Formula & Space group & Case & Functional & Volume per atom [A^3/atom] & measured \\
\hline
rock-salt AlAs & Fm-3m & -3% biaxial strain in the (001) plane & PBE & 17.9 & unstrained AlAs (F-43m): volume = 22.67 Å³/atom (diffraction) \\
LaBiFe2O6 & R32 & - & SevenNet-l3i5 (machine-learned potential) & 12.4 & - \\
In2PAs & Cm & - & GFN1-xTB (tight binding) & 27.2 & - \\
α-titanium monoxide & - & (001) plane strained biaxially by -3% & PET-MAD-S 1.6 (machine-learned potential) & 10.2 & unstrained TiO (C2/m): volume = 10.80 Å³/atom (diffraction) \\
BaH2 & Pnma & - & MACE-MPA-0+D3(BJ) (machine-learned potential) & 17.6 & volume = 18.54 Å³/atom (diffraction) \\
Al3In2P3Sb2 & Cm & - & PBE & 26.7 & - \\
ZrSi3O8 & R3m & - & PBE & 20.2 & - \\
cubic perovskite magnesium metastannate & - & - & LDA & 12.5 & - \\
Co2Ag3Cu & P2/m & pressure: 4.5 GPa & EAM (force field) & 14.0 & - \\
WNi & P4/mmm & - & PBE & 13.4 & - \\
MnSeTe & P2_1/c & under uniaxial strain of +1.2% in the [001] direction & PBEsol & 19.7 & - \\
magnesium metagermanate (MgGeO3) & C2/m & (001) plane strained biaxially by +2% & PBEsol & 11.2 & unstrained MgGeO3 (C2/c): volume = 10.88 Å³/atom (293 K, diffraction) \\
ScInN2 & R-3m & -0.75% biaxial strain in the (0001) plane & PBEsol & 11.8 & - \\
ordered In0.5Al0.5N & P3m1 & (0001) plane strained biaxially by -2% & PBE & 12.9 & - \\
wurtzite BeO & P63mc & +1.5% uniaxial strain along [0001] & Tersoff (force field) & 7.5 & unstrained BeO (P63mc): volume = 6.90 Å³/atom (diffraction) \\
boron antimonide (BSb) & Pm-3m & - & PBE & 16.4 & - \\
GeSb2Se2Te2 & Imm2 & - & SevenNet-l3i5 (machine-learned potential) & 30.0 & - \\
Pd2AgCu & Fm-3m & - & PBE & 15.3 & - \\
NbRu2Pt & Fm-3m & - & r2SCAN & 15.2 & - \\
Cr2PtO5 & Cmcm & - & PBE+U & 12.0 & - \\
AlGa5N6 & P31m & - & PBE & 11.6 & - \\
CdSnSSe & P4/mmm & - & LDA & 22.2 & - \\
W2Ti2SeSTe6 & Pm & (001) plane strained biaxially by +0.75% & optB88-vdW & 26.7 & - \\
hcp rhodium & - & under uniaxial strain of +2.4% in the [11-20] direction & PET-OMat-S (machine-learned potential) & 14.3 & unstrained Rh (Fm-3m): volume = 13.75 Å³/atom (diffraction) \\